Simulation summary

At the DD-r²SCANH+SOC level, the point defect Te_Se in AlSeAt [C2/m] (1 of 12 replaced) shows a theoretical widest DOS gap near the Fermi level E_F of 2.289 eV and a theoretical occupied-unoccupied gap of 2.289 eV. According to DFT (LDA), the (110) surface of FeRhPdZn [F-43m] (8.4 Å film) has a magnetic moment per atom of 0.97 μB per atom. In the lab, CuCrS2 (R3m) shows a band gap of 0.83 eV (nanostructure, UV-vis-NIR absorption). According to DFT-PBEsol, CuCrS2 (copper chromium disulfide) [R3m] (remark: doubtful: the gap is so narrow that the bands may be crossed or inverted) has a theoretical band gap of 0.12 eV. At the r²SCAN+D3(BJ) level, the (11-20) face of SrRhZnIn [R3m] (4.4 Å thick film) shows an E_vac − E_F of 3.08 eV. At the DFT-r2SCAN level, the point defect Pt_Co in Heusler TiCo2Al (1 of 16 replaced) (remark: doubtful: the average over energy may be far from the value at the Fermi level itself, and can even change the other way) shows a spin polarization near the Fermi level of 85.45 %. According to DFT-PBEsol, Ti6Ga2Se [Fm-3m] has a cell volume per atom of 17.3 Å^3/atom. According to DFT-PBEsol, the (100) surface of Pd7Au5 [C2/m] (19.2 Å film) has a surface formation energy of 1.51 J/m2. According to MACE-MPA-0+D3(BJ) (machine-learned potential), Sr6Te2SeI6 [C2/m] has a cell volume per atom of 39.8 Å^3/atom. According to DFT-HSE06, a neutral N vacancy (site 3 of 3) in Nb4VC2N3 [P3m1] (40-atom cell) has a N(E) within ~0.4 eV of E_F of 0.359 states/eV per atom. At the DFT (LDA) level, the point defect V_W^0 in NbWGeSi3 [P4mm] (calculated in a cell of 24 atoms) shows a N(E) within ~0.4 eV of E_F of 0.326 states/eV per atom. At the r²SCAN+SOC level, the (010) face of Mg3LaY2Ir3 [Amm2] (18.8 Å thick film) shows an E_vac − E_F of 2.99 eV. At the DFT-HSE06 level, the (110) face of La3AgO6 [P2/m] (9.5 Å thick film) shows a valence band maximum below the vacuum level of 6.30 eV. At the DFT-r2SCAN level, RhPt3 [Fmmm] shows an elastic Debye temperature θ_D of 282.6 K. According to DFT-PBEsol, La2CoCuO6 [R-3] has a magnetic moment per atom of 0.20 μB per atom. According to DFT-r2SCAN, the point defect Ir_Ca^0 in CaIrSn3 [I4mm] (supercell size: 25 atoms, reference: pure elements) has a formation energy E_f of 3.18 eV. According to r²SCAN+rVV10, the (11-20) face of ordered Mg0.25Zn0.75Te [P3m1] (6.5 Å thick film) (remark: doubtful: it includes the strain energy of another functional's geometry) has a surface formation energy of 0.40 J/m2. At the r²SCAN50 level, AgNCO [R-3] shows a theoretical widest DOS gap near the Fermi level E_F of 7.277 eV and a theoretical occupied-unoccupied gap of 7.277 eV. According to DFT-r2SCAN, the point defect Ge_Si^0 in SrZn2GeSi [I4mm] (calculated in a cell of 25 atoms) has an average outward relaxation of the first-neighbor shell around the defect of 0.054 Å and a maximum host-atom displacement of 0.058 Å. At the DFT-r2SCAN level, the point defect Si_Al in AgAlSe2 (silver aluminum selenide) [P4_2/m] (1 of 8 replaced) shows a ΔE_sub of 2.91 eV. According to HISS, the point defect Cd_Ga in MgPd2Ga [P4/mmm] (1 of 8 replaced) has a N(E) within ~0.4 eV of E_F of 0.285 states/eV per atom. According to DFT-HSE06, Ba2ZnO3 [C2/c] has a theoretical band gap of 4.44 eV. At the HISS+SOC level, the (100) face of TiPtSi2 [Pmn2_1] (10.0 Å thick film) shows an E_vac − E_F of 4.41 eV. At the SevenNet-l3i5 (machine-learned potential) level, MgLaNiAl [Cmc2_1] shows a formation energy per atom of -0.41 eV/atom. According to AM05, the point defect Al_Pb (site 1 of 3) in SrPb3Ti4O12 [Amm2] (1 of 6 replaced) (remark: doubtful: the moment doesn't fit the electron count, so bands are partly filled on this k-mesh) has a theoretical widest DOS gap near the Fermi level E_F of 2.180 eV and a theoretical occupied-unoccupied gap of 0.000 eV. According to BEEF-vdW, the point defect V_Cu^0 in SrCu2SnSb2 [P-3m1] (calculated in a cell of 24 atoms) has a N(E) within ~0.4 eV of E_F of 0.255 states/eV per atom. At the DFT-HSE06 level, ordered AlAs0.6Sb0.4 [R3m] shows a theoretical widest DOS gap near the Fermi level E_F of 1.326 eV and a theoretical occupied-unoccupied gap of 1.326 eV. According to TM, the (001) face of Ta2WC3 [I4/mmm] (19.8 Å thick film) has a N(E) within ~0.2 eV of E_F of 0.367 states/eV per atom. At the PBEsol+DMFT level, Fe3Ge [Fm-3m] shows a maximum PM-phase persistent d-shell moment of 2.353 Bohr magnetons and a maximum short-time (τ = 0) d-shell moment of 2.609 Bohr magnetons. At the DFT-PBEsol level, Zr substituting for Ta in TaIr4Al5 [P4/mmm] (1 in 4) shows a N(E) within ~0.4 eV of E_F of 0.261 states/eV per atom. In experiments on HoSb (Fm-3m), the volume is 28.79 Å³/atom (diffraction). According to DFT-PBEsol, HoSb [Fm-3m] has a cell volume per atom of 28.8 Å^3/atom. At the DFT-HSE06 level, the point defect V_Al^0 (4-fold site) in LaIr2CoAl4 [R-3m] (supercell size: 32 atoms, reference: pure elements) (remark: doubtful: it includes the strain energy of another functional's geometry) shows a formation energy E_f of 2.91 eV. According to DFT-HSE06, As substituting for Te (next to 4 Hg) in Mg3Hg2ZnTe6 [P3m1] (1 in 18) (remark: doubtful: a missing or small moment may come from starting with too little spin, or none) has a net spin magnetization integrated over the cell of 0.000 Bohr magnetons and a largest single-site spin moment (m_max) of 0.000 Bohr magnetons.